Measurements on NbN (hexagonal epsilon-NbN, P63/mmc) find a bulk modulus of 360 GPa (powder, synchrotron XRD in diamond-anvil cell). Within r2SCAN, Reuss's bound at 300 K, delta′-niobium nitride is found to have a Reuss bulk modulus at 300 K by r2SCAN of 323.2 GPa. Within r2SCAN, Reuss's bound at 300 K, Cs3P7 [P4_1, no. 76] is found to have a Reuss bulk modulus at 300 K by r2SCAN of 10 GPa. Measurements on FeO(OH) (Pmn21) find a bulk modulus of 135 GPa (synchrotron X-ray diffraction). Within r2SCAN+rVV10, Reuss's bound at 300 K, ε-FeO(OH) [Pmn21] is found to have a Reuss bulk modulus at 300 K by r2SCAN of 137 GPa. Within r2SCAN+rVV10, Reuss's bound at 300 K, FLiBe [Fd-3m, no. 227] is found to have a Reuss bulk modulus at 300 K by r2SCAN of 79.9 GPa. Within r2SCAN, Reuss's bound at 300 K, D022 NbAl3 [I4/mmm] is found to have a Reuss bulk modulus at 300 K by r2SCAN of 131.7 GPa. orthorhombic palladium disulfide was studied in r2SCAN+rVV10, Reuss's bound at 300 K, where its Reuss bulk modulus at 300 K by r2SCAN equals 31 GPa. Within r2SCAN, Reuss's bound at 300 K, BeGeN2 [Pna2_1, no. 33] is found to have a Reuss bulk modulus at 300 K by r2SCAN of 200.6 GPa. SnNaN [P6_3mc, no. 186] was studied in r2SCAN+rVV10, Reuss's bound at 300 K, where its Reuss bulk modulus at 300 K by r2SCAN equals 55 GPa. BiIr2Zr2Sb [P3m1, no. 156] was studied in r2SCAN+D4, Reuss's bound at 300 K, where its Reuss bulk modulus at 300 K by r2SCAN equals 153 GPa. Mg5B6O14 [P-1, no. 2] was studied in r2SCAN, Reuss's bound at 300 K, where its Reuss bulk modulus at 300 K by r2SCAN equals 95.7 GPa. Measurements on ZnAl2O4 (Fd-3m) find a bulk modulus of 209 GPa (gahnite, single crystal, adiabatic, natural crystal, ultrasonic). gahnite (zinc aluminate) was studied in r2SCAN, Reuss's bound at 300 K, where its Reuss bulk modulus at 300 K by r2SCAN equals 204.7 GPa. lead metaborate [Pbcn, no. 60] was studied in r2SCAN, Reuss's bound at 300 K, where its Reuss bulk modulus at 300 K by r2SCAN equals 42.2 GPa. SnNi2Sc2 [P4/mbm, no. 127] was studied in r2SCAN, Reuss's bound at 300 K, where its Reuss bulk modulus at 300 K by r2SCAN equals 105.9 GPa. ScBC [P6_3/mmc, no. 194] was studied in r2SCAN, Reuss's bound at 300 K, where its Reuss bulk modulus at 300 K by r2SCAN equals 217 GPa. Within r2SCAN, Reuss's bound at 300 K, LuBi2O4I [P4/mmm] is found to have a Reuss bulk modulus at 300 K by r2SCAN of 63.5 GPa. ordered Zr0.5Ti0.5B2 [P6/mmm, no. 191] was studied in r2SCAN, Reuss's bound at 300 K, where its Reuss bulk modulus at 300 K by r2SCAN equals 239.5 GPa.